{"compound": "Ce2O2Cl5", "space_group": "Cmmm, no. 65", "system": "-0.75% (010) biaxial strain", "method": "r2SCAN", "E_strain [meV per atom]": 1.135, "direction-averaged in-plane stress σip (positive for tension) [GPa]": -1.074}
{"compound": "Al2In4N5Sb", "space_group": "P3m1, no. 156", "method": "r2SCAN+rVV10", "ρ [g/cm3]": 6.035, "average nearest-neighbor distance ⟨dNN⟩ [angstrom]": 2.084, "a-axis length [angstrom]": 3.325, "c-axis lattice parameter [angstrom]": 20.25, "mean distance between the Sb site and its first-shell neighbors [angstrom]": 2.868}
{"compound": "GaIn2Se2S", "space_group": "P3m1, no. 156", "system": "at 1 GPa", "method": "rev-vdW-DF2", "orientationally averaged effective hole mass (harmonic average) [m₀]": 0.115}
{"compound": "C9H5N", "space_group": "P-1, no. 2", "method": "r2SCAN+rVV10", "remark": "doubtful", "electron band mass [m₀]": 2.04}
{"compound": "AlB3N2P2", "space_group": "Pmm2, no. 25", "method": "PET-MAD-S 1.6 (machine-learned potential)", "bulk modulus B [GPa]": 137}
{"compound": "K2TeBrCl5", "space_group": "I4mm, no. 107", "system": "uniaxial ε_[100] = +2.4%, ε⊥ = 0", "method": "GW (G0W0 from r2SCAN)", "calculated band gap [eV]": 4.03}
{"compound": "stannite ZnCu2GeS4", "method": "TASK", "calculated band gap [eV]": 1.18, "experimental value": "band gap 2.25 eV (stannite, 300 K, direct)"}
{"compound": "Cu2MnI4", "space_group": "Fmm2", "method": "MACE-MPA-0+D3(BJ) (machine-learned potential)", "bulk modulus B [GPa]": 23}
{"compound": "InAl3N2P2", "space_group": "Cmm2", "system": "on the lattice of InAl3N2As2", "method": "HSEsol", "calculated band gap [eV]": 0.00}
{"compound": "Al3Co3Ti2", "space_group": "P4mm, no. 99", "method": "EAM (force field)", "average volume per atom [Å^3/atom]": 14.7}
{"compound": "WV2HfO10", "space_group": "P4, no. 75", "system": "at 10 GPa", "method": "r2SCAN", "average volume per atom [Å^3/atom]": 11.5}
{"compound": "Ti3Y4O12", "space_group": "R-3, no. 148", "method": "DD-RSH-CAM", "calculated band gap [eV]": 5.46}
{"compound": "Co", "space_group": "Fm-3m, no. 225", "system": "-2% [001] uniaxial strain", "method": "HISS", "density of states N(E) averaged over approximately EF ± 0.2 eV [states/eV per atom]": 0.425, "spin polarization near the Fermi level [%]": -58.00, "largest on-site spin moment [Bohr magnetons]": 1.940, "experimental value": "Co (cubic close-packed (fcc), nanocrystalline, Fm-3m): ordered moment 1.8 μB (film, 21.6 nm, for Co, 300 K, SQUID magnetometry)"}
{"compound": "La3CP", "space_group": "Cmcm", "method": "r2SCAN+SOC", "average volume per atom [Å^3/atom]": 24.8}
{"compound": "PbCuLa", "space_group": "P63mc, no. 186", "method": "PBEsol", "average volume per atom [Å^3/atom]": 24.4}
{"compound": "InTeBr", "space_group": "C2/m, no. 12", "method": "TPSS", "calculated band gap [eV]": 1.01}
{"compound": "NbW3S7Te", "space_group": "P3m1", "method": "r2SCAN", "calculated band gap [eV]": 0.00}
{"compound": "Al2AgLiSe4", "space_group": "I-4, no. 82", "method": "HSE06", "bulk modulus B [GPa]": 47}
{"compound": "Ni3Fe4Pt", "space_group": "C2, no. 5", "method": "HSE06", "density of states N(E) averaged over approximately EF ± 0.2 eV [states/eV per atom]": 0.343, "spin polarization near the Fermi level [%]": -42.24, "largest on-site spin moment [Bohr magnetons]": 3.360}
{"compound": "Cd2ZnC10N4O8H14Cl4", "space_group": "P-1, no. 2", "method": "HSE06", "calculated band gap [eV]": 4.14}
{"compound": "Si3As4", "space_group": "P-43m, no. 215", "system": "-3% [111] uniaxial strain", "method": "PET-MAD-S 1.6 (machine-learned potential)", "E_strain [meV per atom]": 8.077, "axial stress under uniaxial loading (tensile positive) [GPa]": -3.936}
{"compound": "CuMgBa", "space_group": "P4/nmm, no. 129", "system": "+2% biaxial (001) strain at constant perpendicular cell length", "method": "r2SCAN", "remark": "doubtful", "E_strain [meV per atom]": 3.329}
{"compound": "AuZnRbTe2", "space_group": "Cmme, no. 67", "system": "+2.4% (010) biaxial strain", "method": "r2SCANh", "calculated Eg (direct) [eV]": 2.554}
{"compound": "InCuIrTi", "space_group": "F-43m, no. 216", "system": "-1.6% (111) biaxial strain", "method": "PBEsol+DMFT", "largest long-lived d-shell local moment in the paramagnetic state [Bohr magnetons]": 0.190, "maximum instantaneous local moment of a d shell [Bohr magnetons]": 1.578, "mass enhancement factor": 1.111}